When cubic Co2MnSn (Fm-3m) is calculated with revPBE+D3, the net magnetization is 1.25 μ_B/atom. As measured, it has a saturation moment per atom of 1.235 μB (powder, 5 K, SQUID). We ran HSEsol on tetragonal MnNi (P4/mmm) and found that its net magnetization is 2.50 μ_B/atom. We ran vdW-DF2 on orthorhombic TiOBr (Pmmn) (remark: in its own antiferromagnetic order) and found that its net magnetization is 0.00 μ_B/atom. When tetragonal RuO2 (P4_2/mnm) is calculated with r2SCAN+rVV10 (remark: in its own antiferromagnetic order), the net magnetization is 0.00 μ_B/atom. We ran vdW-DF2 on C1b MnPtSn and found that its net magnetization is 1.27 μ_B/atom. In experiments on MnPtSn (F-43m), the net moment is 1.14 μB/atom. When orthorhombic CsGdCdSe3 (Cmcm) is calculated with r2SCAN+rVV10 (remark: in its own antiferromagnetic order), the net magnetization is 0.00 μ_B/atom. When cubic Pd2HfGa (Fm-3m) is calculated with GGA-PBEsol, the net magnetization is 0.00 μ_B/atom. We ran vdW-DF2 on fayalite (Fe2SiO4) and found that its net magnetization is 0.00 μ_B/atom. We ran vdW-DF-cx on rutile NiF2 (remark: in its own antiferromagnetic order) and found that its net magnetization is 0.00 μ_B/atom. When hexagonal close-packed Y is calculated with r2SCAN0 (remark: in its own antiferromagnetic order), the net magnetization is 0.00 μ_B/atom. We ran optB86b-vdW on siderite (FeCO3) (R-3c) (remark: in its own antiferromagnetic order) and found that its net magnetization is 0.00 μ_B/atom. We ran B3LYP on LaFeO3 perovskite (Pnma) (remark: in its own antiferromagnetic order) and found that its net magnetization is 0.00 μ_B/atom. When LaFeO3 (Pnma) is measured, the saturation moment per atom is 0.0088 μB (orthorhombic perovskite, single crystal, in a saturating field, weak ferromagnetic moment of canted antiferromagnet).